Computed values

Task: estimate the DFT (PBE) result for Mo6Ni11C5 (space group C2/m).
Answer: magnetic moment 0.0 μB/atom

Task: estimate the DFT (PBEsol) result for SnMn3 (space group No. 194) (spins alternating (0001) planes).
Answer: magnetic moment 0.0 μB/atom

Q: What does DFT (PBE) give for rocksalt CrN (space group No. 225) (remark: not the ground state)?
A: The magnetic moment is 1.2 μB/atom.

Task: estimate the DFT (PBE) result for CdVO3 (space group P4mm) (on the lattice of PbVO3).
Answer: magnetic moment 0.2 μB/atom
As measured, CdVO3 (Pnma) has a net moment of 0.2 μB/atom (roughly, at 2 K, by SQUID magnetometry, on a polycrystal).

Q: What does DFT (PBEsol) give for PdCo (space group No. 187)?
A: The magnetic moment is 1.1 μB/atom.
Measurements on PdCo (alloy, Fm-3m) find a saturation moment per atom of 1.165 μB (magnetic induction).

Q: What does PBEsol+U give for ilmenite-type MnNiO3 (space group R-3)?
A: The magnetic moment is 0.2 μB/atom.
Measurements on it find a saturation moment per atom of 0.14 μB (ilmenite, approximate, per formula unit).

Task: estimate the DFT (PBEsol) result for Gd2SiWO8 (space group No. 82) (at 8 GPa).
Answer: magnetic moment 1.2 μB/atom

Q: What does DFT (PBE) give for Cr4ZnSnC2 (space group P-6m2)?
A: The magnetic moment is 0.1 μB/atom.

Q: What does DFT (r2SCAN) give for MnMg2Sr2F10 (space group No. 12)?
A: The magnetic moment is 0.0 μB/atom.

Q: What does DFT (PBEsol) give for Co2YLaO6 (space group No. 164) (remark: not the ground state)?
A: The magnetic moment is 0.4 μB/atom.

Q: What does DFT (PBE) give for Al3In6Co3Ge (space group No. 194)?
A: The magnetic moment is 0.0 μB/atom.

Task: estimate the RPBE result for NiPdCoFe (space group No. 47) (+3.6% shear strain between [001] and [100]).
Answer: magnetic moment 1.4 μB/atom
Measurements on unstrained Fe0.25Co0.25Ni0.25Pd0.25 (alloy, Fm-3m) find a saturation moment per atom of 1.478 μB (magnetization isotherm at 50 K).